Computed values

formula	symmetry	case	theory	remark	result	observed
K6Cu2IBr3	C2, #5	-	HSE06	-	computed lowest direct band-gap energy E_dir 2.629 eV	-
InGa2AlAs4	Amm2, #38	-	PBEsol	-	frequency of the lowest Γ-point optical mode (negative values denote imaginary frequencies) 43.99 cm⁻¹	-
TaSb2	I4/mmm, #139	keeping the HfSb2 lattice	HSE06	-	DOS near EF (about ±0.2 eV) 0.491 states/eV per atom	-
Mg5S3SeTe	Imm2, #44	+2.25% shear, axes [100] and [010]	r2SCAN	-	static εr 6.7	-
Ag2Rh5	I4/mmm, #139	uniaxial [001] strain of +3%	r2SCAN	-	computed band gap 0.00 eV	-
ZnGa3Al4	Imm2	-	PBEsol	-	cell length a 5.479 Å; b 9.071 Å; length of lattice vector c 5.451 Å; crystal density 4.688 g/cc; mean NN distance 2.647 Å	-
Cs3Au2I	Immm	-	HSE06	-	ΔHf -0.75 eV atom⁻¹	-
Pt3S5O	R3, #146	-	r2SCAN+D3(BJ)	-	mh* (harmonic average over directions) 0.845 mₑ; highest Gamma-point phonon wavenumber of the calculated cell 430.4 cm⁻¹; excess enthalpy over a mechanical mixture of P-3m1 PtO2 and P-3m1 PtS2 33.84 meV/atom	-
CdCoCu4O6	Pmm2, #25	-	r2SCAN	not the ground state; doubtful	DOS near EF (about ±0.4 eV) 0.287 states/eV per atom; degree of spin polarisation around EF -2.74 %; largest atomic spin magnetic moment 2.594 μB	-
HgNi	Pm-3m, #221	-	vdW-DF3-opt2	-	V/N 15.0 A^3/atom	HgNi (P4/mmm): volume 13.98 Å³/atom (diffraction)
zinc-blende GaN	-	-1.6% (001) biaxial strain	WC	-	computed lowest direct band-gap energy E_dir 1.591 eV	unstrained GaN (cubic, F-43m): band gap 3.3 eV
CrNi2	P63/mmc	on the lattice of CrRh2	LDA	-	net magnetization 0.00 μB/atom	-
LaTiTaO6	P-31c, #163	-	HSE06+BSE	doubtful	ground-state direct-exciton binding energy 0.820 eV; energy of the lowest optically active exciton 4.438 eV; refractive index n at 589 nm with electron-hole interaction 2.237	-
La3As2S	Immm, #71	-	HSE06	-	incompressibility 75 GPa	-
Zr3TiV2C6	P3m1, #156	-	HSE06	-	V/N 11.0 A^3/atom	-
In5As4Sb	R3m, #160	-	optB86b-vdW	-	ΔHf -0.14 eV atom⁻¹	-
Na2CdGeSeS3	Cm, #8	-	r2SCAN	-	incompressibility 31 GPa	-
CSi7	R3m	-	PBEsol	-	DOS near EF (about ±0.2 eV) 0.099 states/eV per atom	-
Ag2RuBr6	Fm-3m	on the lattice of K2RuBr6	SevenNet-l3i5 (machine-learned potential)	without LO-TO splitting	top zone-centre optical mode 227 cm⁻¹	-
Ga2Al5As5Sb2	R3m, #160	-	optB88-vdW	-	computed band gap 0.37 eV	-
1T-HfSe2	-	P = 1 GPa	LDA	-	frequency of the lowest Γ-point optical mode (negative values denote imaginary frequencies) 107.7 cm⁻¹	-
Mg2Pt4Zn2B	I4/mmm, #139	-	PET-OMAD-S (machine-learned potential)	-	single-crystal elastic constant C44 11.11 GPa; ν (Hill average) 0.405	-
BaPdPbSi2	I4mm, #107	-	HSE06	-	computed band gap 0.00 eV	-
AlNH2	Cm	-	HSE06+D3(BJ)	-	computed band gap 5.59 eV	-
Ti4Ta4CrMo	P-1	-1.2% biaxial strain in the (001) plane	PBEsol	without LO-TO splitting	top zone-centre optical mode 249 cm⁻¹	-
GaAlS3	Cc	+1% uniaxial strain along [001]	PBEsol	-	elastic strain energy 0.523 meV/atom; σ (uniaxial, tension positive) 0.788 GPa	-
beta-Si3N4	-	-	HSE06	-	computed band gap 5.79 eV	Si3N4 (amorphous): band gap 5.0 eV (approximate value)
GaAl2B2P5	Imm2, #44	-	r2SCAN	-	crystal density 2.991 g/cc; mean NN distance 2.192 Å; cell length a 3.559 Å; b 3.568 Å; length of lattice vector c 26.25 Å; average nearest-neighbor distance at the 4-coordinate P site 2.218 Å	-
AlBAs2	R3m	-	r2SCAN	-	cell length a 3.695 Å; length of lattice vector c 18.57 Å; crystal density 4.257 g/cc; mean NN distance 2.185 Å; shortest As nearest-neighbour distance 2.077 Å; distance from As to its farthest first-shell neighbor 2.461 Å	-
PtS	P42/mmc	-2.4% biaxial strain in the (110) plane	HSE06	without LO-TO splitting	top zone-centre optical mode 500 cm⁻¹	-
Ba4SbP	Cmcm, #63	-	r2SCAN+SOC	doubtful	DOS near EF (about ±0.4 eV) 0.481 states/eV per atom	-
CuAl2AsSe2	I-4m2	-	PET-OMAD-S (machine-learned potential)	without LO-TO splitting	top zone-centre optical mode 386 cm⁻¹	-